Computed values

PBEsol run on Fe6NbGe6 (P6/mmm) finished: V/N = 13 Å³/atom; vs experimental value: volume 13.40 Å³/atom (diffraction)
PET-OMat-S (machine-learned potential) run on GaAuTe2 (R-3m), external pressure of 4 GPa finished: V/N = 24 Å³/atom
LDA run on CuAu-ordered GaAs0.5Sb0.5 (P-4m2), (001) in-plane biaxial strain of +1.2% finished: V/N = 25 Å³/atom
GFN1-xTB (tight binding) run on Ti4CN (I-4m2), -2% uniaxial strain along [100] finished: V/N = 12 Å³/atom
GFN1-xTB (tight binding) run on wurtzite InN (P63mc), under uniaxial strain of +1.5% in the [1-100] direction finished: V/N = 18 Å³/atom; vs experimental value: unstrained InN (P63mc): volume 15.39 Å³/atom (diffraction)
r2SCAN run on Zn4CI4 (I4/mmm) finished: V/N = 23 Å³/atom
r²SCAN+D3(BJ) run on cubic perovskite CsGeI3 finished: V/N = 41 Å³/atom; vs experimental value: CsGeI3 (R3m): volume 42.79 Å³/atom (293 K, diffraction)
PBE run on NbRuB (P-62m), +3% uniaxial strain along [11-20] finished: V/N = 12 Å³/atom
BLYP run on Ti2LaKO6 (P4/mmm) finished: V/N = 13 Å³/atom
r2SCAN run on Ta3CN2 (C2/m), -0.5% uniaxial strain along [100] finished: V/N = 11 Å³/atom
PBEsol run on MgZn3S4 (I-42m) finished: V/N = 20 Å³/atom
r2SCAN run on SiC (Pmma) finished: V/N = 11 Å³/atom; vs experimental value: SiC (24-layer polytype, R3m): volume 10.37 Å³/atom (diffraction)
PET-MAD-S 1.6+D3(BJ) (machine-learned potential) run on GaIn3Se2S2 (P3m1), (0001) in-plane biaxial strain of +1.5% finished: V/N = 27 Å³/atom
PET-MAD-S 1.6+D3(BJ) (machine-learned potential) run on ordered In0.5Ga0.5Sb (P3m1) finished: V/N = 31 Å³/atom
LDA run on Cu2TlTe2 (I4/mmm) finished: V/N = 22 Å³/atom
PET-OMAD-S (machine-learned potential) run on HfSiC2 (P3m1) finished: V/N = 13 Å³/atom
MACE-MPA-0 (machine-learned potential) run on hcp Cu, (11-20) in-plane biaxial strain of +3% finished: V/N = 12 Å³/atom; vs experimental value: unstrained Cu (Fm-3m): volume 11.81 Å³/atom (diffraction)
r²SCAN+D3(BJ) run on MoWS3Se (P3m1), (0001) in-plane biaxial strain of -1.2% finished: V/N = 18 Å³/atom
PET-OMat-S (machine-learned potential) run on Ni2FeMn (Cmmm), (100) in-plane biaxial strain of +1.2% finished: V/N = 12 Å³/atom
PBE run on one-third collapsed orthorhombic Ni2SrP2 finished: V/N = 16 Å³/atom
PET-OMat-S (machine-learned potential) run on K2WO4 (Fd-3m) finished: V/N = 19 Å³/atom; vs experimental value: K2WO4 (C2/m): volume 18.36 Å³/atom (diffraction)
SevenNet-l3i5+D3(BJ) (machine-learned potential) run on ZrHfBr4Cl4 (P2) finished: V/N = 30 Å³/atom
vdW-DF-cx run on HfN (P63/mmc) finished: V/N = 11 Å³/atom; vs experimental value: HfN (Fm-3m): volume 11.53 Å³/atom (diffraction)
PET-OMat-S (machine-learned potential) run on CoNi (P4/nmm) finished: V/N = 11 Å³/atom